{"compound": "Fe2O3", "space_group": "R-3c", "system": "(0001) surface, 8.8 Å film", "method": "DFT (PBEsol)", "remark": "doubtful", "maximum local spin moment [μ_B]": 2.947}
{"compound": "CuSnO2", "space_group": "I4mm", "system": "(100) surface, film thickness 5.8 Å", "method": "DFT (PBEsol)", "maximum local spin moment [μ_B]": 0.000}
{"compound": "MnZnAl4Te8", "space_group": "P1", "method": "DFT (PBE)", "maximum local spin moment [μ_B]": 4.015}
{"compound": "MnBi2Te4", "space_group": "R-3m", "method": "PBE+D3(BJ)", "remark": "not the ground state", "maximum local spin moment [μ_B]": 4.250, "expt.": "ordered moment 4.04 μB (for Mn, 10 K, neutron powder diffraction)"}
{"compound": "Mg2CdZnS2O2", "space_group": "Pm", "system": "N atom occupying an O lattice site (N_{O}) (next to 2 Mg), with 12.5% nitrogen", "method": "r2SCAN meta-GGA", "remark": "doubtful", "maximum local spin moment [μ_B]": 0.535}
{"compound": "NaMnAs", "space_group": "P4/nmm", "method": "LDA+U", "maximum local spin moment [μ_B]": 4.251, "expt.": "ordered moment 4.01 μB (powder, for Mn, 14 K, neutron diffraction)"}
{"compound": "Al5GaN6", "space_group": "P3m1", "system": "C atom occupying a N lattice site (C_{N}) (site 6 of 6), 1 of 24 replaced", "method": "r2SCAN meta-GGA", "maximum local spin moment [μ_B]": 0.391}
{"compound": "GdYGe2", "space_group": "Amm2", "system": "(010) surface, film thickness 4.3 Å", "method": "r2SCAN meta-GGA", "maximum local spin moment [μ_B]": 7.281}
{"compound": "ZrTi3O8", "space_group": "Cm", "system": "N atom occupying an O lattice site (N_{O}) (site 1 of 8), 1 of 24 replaced", "method": "DFT (PBEsol)", "remark": "doubtful", "maximum local spin moment [μ_B]": 0.463}
{"compound": "LiNiO2 (lithium nickelate)", "space_group": "C2/m", "system": "(100) surface, film thickness 4.7 Å", "method": "DFT (PBEsol)", "maximum local spin moment [μ_B]": 0.632}
{"compound": "CuCrS2", "space_group": "R3m", "method": "r2SCAN meta-GGA", "maximum local spin moment [μ_B]": 2.778, "expt.": "ordered moment 2.37 μB (for Cr, by neutron diffraction)"}
{"compound": "ScSi2NbO8", "space_group": "I-4m2", "system": "neutral Nb-on-Si antisite (site 2 of 2), 36-atom cell", "method": "DFT (PBEsol)", "maximum local spin moment [μ_B]": 0.242}
{"compound": "MnGeCl6", "space_group": "R3", "system": "sheet, 1 layer", "method": "DFT-LDA", "maximum local spin moment [μ_B]": 4.276}
{"compound": "TiVTe4", "space_group": "P2/m", "system": "two-dimensional structure, 1-layer-thick film", "method": "HSE06 hybrid DFT", "maximum local spin moment [μ_B]": 1.774}
{"compound": "MgZnO2", "space_group": "P3m1", "system": "N atom occupying an O lattice site (N_{O}) (site 1 of 8), with 4.17% nitrogen", "method": "DFT (PBE)", "remark": "doubtful", "maximum local spin moment [μ_B]": 0.433}
{"compound": "CaMn2O4", "space_group": "Fddd", "method": "DFT (PBE)", "maximum local spin moment [μ_B]": 3.483, "expt.": "CaMn2O4 (orthorhombic, Pbcm): ordered moment 3.6 μB (for Mn, 4.2 K)"}
{"compound": "CoGa", "system": "slab cut parallel to the (110) plane, ~12 Å thick, outermost Ga replaced by Hf", "method": "DFT (PBEsol)", "remark": "doubtful", "maximum local spin moment [μ_B]": 0.000}
{"compound": "Zn15InS16", "space_group": "P3m1", "method": "DFT (PBE)", "remark": "doubtful: the moment doesn't fit the electron count, so bands are partly filled on this k-mesh", "maximum local spin moment [μ_B]": 0.173}
{"compound": "Ni2Cu3", "system": "slab cut parallel to the (001) plane, approx. thickness: 13 Å, orientation: {110} (parent cubic basis), substitution: Co for outermost Ni", "method": "DFT (PBE)", "maximum local spin moment [μ_B]": 1.849}
{"compound": "MoSe2 (molybdenum(IV) selenide)", "system": "P atom occupying a Se lattice site (P_{Se}) in a sheet, with 12.5% phosphorus", "method": "r2SCAN meta-GGA", "maximum local spin moment [μ_B]": 0.232}
{"compound": "NaCoOTe", "space_group": "R3m", "system": "(11-20) surface, film thickness 6.5 Å", "method": "DFT (PBEsol)", "remark": "doubtful: the cells may differ in a second way, such as a distortion that only some of them made, so their differences needn't come from the stated change", "maximum local spin moment [μ_B]": 1.283}
{"compound": "spinel zinc chromite", "method": "DFT (PBE)", "remark": "not the ground state", "maximum local spin moment [μ_B]": 3.076}
{"compound": "2H-aluminium nitride", "system": "neutral Al-site vacancy (V_{Al}), 36-atom supercell", "method": "DFT (PBEsol)", "remark": "doubtful", "maximum local spin moment [μ_B]": 0.534}
{"compound": "CrPS4 (chromium phosphorus tetrasulfide)", "space_group": "C2/m", "system": "two-dimensional structure, 1-layer-thick film", "method": "DFT-LDA", "maximum local spin moment [μ_B]": 2.896}
{"compound": "VPBr", "space_group": "P63mc", "method": "PBE+D3(BJ)", "maximum local spin moment [μ_B]": 0.316}
{"compound": "LiHFePO5", "space_group": "P-1", "method": "r2SCAN meta-GGA", "remark": "not the ground state", "maximum local spin moment [μ_B]": 4.229}
{"compound": "La2AlFeO6", "space_group": "P4/mmm", "method": "r2SCAN meta-GGA", "maximum local spin moment [μ_B]": 4.124}
{"compound": "MnCoF4", "space_group": "Cmm2", "method": "SCAN", "maximum local spin moment [μ_B]": 4.619}
{"compound": "MgNiO2", "space_group": "R-3m", "system": "(11-20) surface, film thickness 7.4 Å", "method": "DFT (PBE)", "maximum local spin moment [μ_B]": 1.524}
{"compound": "SiO2", "space_group": "P6322", "system": "neutral Si vacancy, 36-atom cell", "method": "DFT (PBE)", "remark": "doubtful", "maximum local spin moment [μ_B]": 0.767}
{"compound": "Co3Al2GeO8", "space_group": "Imm2", "method": "HSE06 hybrid DFT", "maximum local spin moment [μ_B]": 2.507}
{"compound": "KGdOSe", "space_group": "R3m", "system": "(11-20) surface, film thickness 7.7 Å", "method": "DFT (PBE)", "maximum local spin moment [μ_B]": 6.778}